Calculated properties

Crystal & Space group & Functional & V/N [Å³/atom] & measured \\
\hline
AgMnO4 & Imma & r2SCAN meta-GGA & 13.3 & AgMnO4 (P21/c): volume 13.93 Å³/atom (diffraction) \\
TmBiPo$_3$ & R3m & optB86b-vdW & 35.8 & - \\
MoAl$_3$ & C2/m & r2SCAN meta-GGA & 15.0 & MoAl3 (Cm): volume 15.11 Å³/atom (diffraction) \\
SrMgTiO4 & P21/m & r2SCAN meta-GGA & 12.9 & - \\
Li$_3$Y$_2$AsP$_2$ & R3m & r2SCANh & 18.2 & - \\
KCoBr$_3$ & P6$_3$/mmc & r2SCAN+rVV10 & 27.8 & - \\
L21 ScCo$_2$Ga & - & r2SCAN meta-GGA & 13.3 & - \\
Th$_2$Pt$_5$In$_4$ & P3m1 & r2SCAN meta-GGA & 21.9 & - \\